First-principles data

| compound | space group | system | theory | remark | result | experimental value |
|---|---|---|---|---|---|---|
| CeRu4P12 | Im-3 | - | DFT (LDA) | - | volume 14.9 A^3/atom | - |
| B2 YZn | - | - | DFT-r2SCAN | - | volume 22.6 A^3/atom | volume = 22.56 Å³/atom (diffraction) |
| Heusler Co2FeIn | - | - | DFT-r2SCAN | - | avg. Fermi velocity v_F 3.755 10⁵ m/s; maximum local spin moment 3.037 μB | - |
| HfTiSiGeO8 | I-4m2 | - | DFT (LDA) | - | harmonic mean of the directional hole effective masses 2.165 mₑ | - |
| Sn2GeSeTe2 | P-3m1 | - | PET-OMat-S (machine-learned potential) | without LO-TO splitting | highest Γ-point phonon frequency 149 cm^-1 | - |
| Na3LiS4 | P-6m2 | -2% uniaxial strain along [0001] | HSE06@PBE | - | computed E_g (direct) 2.320 eV | - |
| InN (indium nitride) | F-43m | - | LAK | doubtful: the gap is so narrow that the bands may be crossed or inverted | computed E_g (direct) 0.057 eV | band gap = 0.61 eV (zincblende, direct) |
| SrCaTi2O6 | I-42m | -3.6% biaxial strain in the (001) plane, other dimensions held | r2SCAN+D3(BJ)-ATM | doubtful | electron band mass 0.91 mₑ | - |
| tetragonal tungsten trioxide | P4/nmm | - | DFT-PBEsol | - | cell parameter a 5.314 Å; cell length c 3.938 Å; ρ_calc 6.925 g/cc | a = 5.25, c = 3.915 Å (α (tetragonal), phase stable 720 to 900 C); WO3 (P21/c): density = 7.16 g/cm³ |
| elpasolite (dipotassium sodium hexafluoroaluminate) | - | (111) in-plane biaxial strain of +2% | DFT-r2SCAN | - | E(ε) − E(0) 3.278 meV per atom; mean in-plane normal stress in the tension-positive convention 1.932 GPa | - |
| Sr3Zr2O7 | I4/mmm | - | LAK | - | electron band mass 0.56 mₑ | - |
| HfZr2Ti2N5 | R3m | (0001) in-plane biaxial strain of -0.75% | vdW-DF-cx | - | computed E_g 0.00 eV | - |